1. NaCl-type strontium selenide: DFT-r2SCAN (remark: without LO-TO splitting) highest-frequency Γ mode without LO–TO splitting 136 1/cm [experiment: zone-centre TO phonon = 141 cm⁻¹]
2. α-germanium telluride [No. 160], -1.6% biaxial strain in the (0001) plane: DFT-PBEsol (remark: without LO-TO splitting) highest-frequency Γ mode without LO–TO splitting 132 1/cm [experiment: unstrained GeTe (rhombohedral ferroelectric, R3m): highest zone-centre phonon = 127 cm⁻¹ (Raman scattering)]